Computed values

[GFN1-xTB (tight binding)] GeSi₃ [R3m], -1% (0001) biaxial strain: min. optical phonon freq. at Γ (imag. as negative) = 78.52 cm^-1
[GW (G0W0@PBE)] HfZrS₄ [P2/m]: calculated min. direct gap = 1.723 eV
[GW (G0W0@PBE)] In₂Ga₂PAs₃ [Pm]: calculated min. direct gap = 0.753 eV
[PBE+D3(BJ)] NbReS₂Se₂ [R3m]: mean density of states in a window of roughly ±0.2 eV centred on EF = 0.575 states/eV per atom
[r2SCAN meta-GGA] Pd8Ge3Si [Pmm2]: lattice constant a = 4.372 Å, unit cell dimension b = 5.669 Å, c = 7.168 Å, volumetric mass density = 10.26 g/cc, average distance from each atom to its closest neighbor = 2.502 Å, shortest bond length from Pd to its first coordination sphere = 2.392 Å
[PBE+D3(BJ)] Mo₂S₃Se [P3m1]: calculated band gap = 0.70 eV; vs experimental value: Mo2S3Se (alloy, P63/mmc): optical gap 1.79 eV (1 layer, photoluminescence)
[HSE06@PBE] rutile GeO2 [P42/mnm], +0.8% biaxial strain in the (001) plane: calculated min. direct gap = 3.809 eV; vs experimental value: unstrained GeO2 (rutile, P42/mnm): band gap 4.6 eV (single crystal, spectroscopic ellipsometry)
[DFT (PBEsol)] monoclinic ZrO₂, +1.5% strain along the [010] axis, no transverse cell relaxation: average distance from each atom to its closest neighbor = 2.097 Å, shortest bond length from Zr to its first coordination sphere = 2.064 Å, first-shell Zr bond distance (max.) = 2.282 Å
[SCAN] CdTe, +1.2% (001) biaxial strain: calculated min. direct gap = 0.926 eV; vs experimental value: unstrained CdTe (F-43m): band gap 1.44 eV
[r2SCAN meta-GGA] Au5Sn [R32], -0.75% biaxial strain in the (0001) plane (remark: doubtful: the k-mesh, or the interpolation on it, may be too coarse): energy relative to the unstrained structure = 1.005 meV/atom, mean biaxial stress (tension positive) = -1.264 GPa
[r2SCAN+rVV10] Zr₄C₃N [Pm3̄m]: mean density of states in a window of roughly ±0.2 eV centred on EF = 0.177 states/eV per atom
[DFT (PBE)] Cu₂GaAlO₄ [P2/m]: effective mass of electrons = 0.52 m0
[PET-OMAD-S (machine-learned potential)] Ti₃NbCo₁₂ [Cmmm]: average volume per atom = 11.1 Å3/atom
[r2SCAN meta-GGA] LaYAl₂O₆ [R32], +2% strain along the [0001] axis, no transverse cell relaxation: average distance from each atom to its closest neighbor = 1.998 Å, shortest bond length from Al to its first coordination sphere = 1.900 Å, first-shell Al bond distance (max.) = 1.923 Å
[r2SCAN meta-GGA] InSb, -1.5% (001) biaxial strain: min. optical phonon freq. at Γ (imag. as negative) = 177.2 cm^-1
[r2SCAN+rVV10] Ta₄NbC₅ [R3̄m]: mean density of states in a window of roughly ±0.2 eV centred on EF = 0.334 states/eV per atom
[DFT (PBEsol)] FeCoPtPd [Pmmm]: total magnetic moment per atom = 1.37 μB/atom
[PET-OMat-S (machine-learned potential)] Ta₅W₂C₇ [R3̄m], (0001) in-plane biaxial strain of +2.25%, no out-of-plane cell relaxation: energy relative to the unstrained structure = 23.63 meV/atom, mean biaxial stress (tension positive) = 14.65 GPa
[CHGNet 0.3.0 (machine-learned potential)] Sn₃Ge₃As₈ [R3̄m], at 0.5 GPa: average volume per atom = 25.6 Å3/atom
[PET-MAD-S 1.6 (machine-learned potential)] Sn3GeSi2N8 [Pm], -2% biaxial strain in the (001) plane: energy relative to the unstrained structure = 8.880 meV/atom, mean biaxial stress (tension positive) = -5.360 GPa
[r2SCAN+D4] KBr [P6₃/mmc]: relative energy (rocksalt phase = 0) = 77.24 meV/atom
[Stillinger-Weber (force field)] Zn3S2Se [Imm2]: shear modulus (VRH average) = 32.44 GPa, isotropic Young's modulus in the Voigt–Reuss–Hill (VRH) scheme = 85.97 GPa, VRH Poisson's ratio = 0.325, longitudinal sound velocity vl (polycrystalline) = 5.295 km/s, transverse acoustic velocity vT in polycrystalline form = 2.695 km/s, elastic-constant Debye temperature TD = 325.8 K
[rev-vdW-DF2] TiSiC₂ [P3m1]: effective mass of electrons = 0.85 m0
[DFT-LDA] ZrTiO₄ [P2₁], under uniaxial strain of +3% in the [010] direction (remark: doubtful): effective mass of electrons = 1.79 m0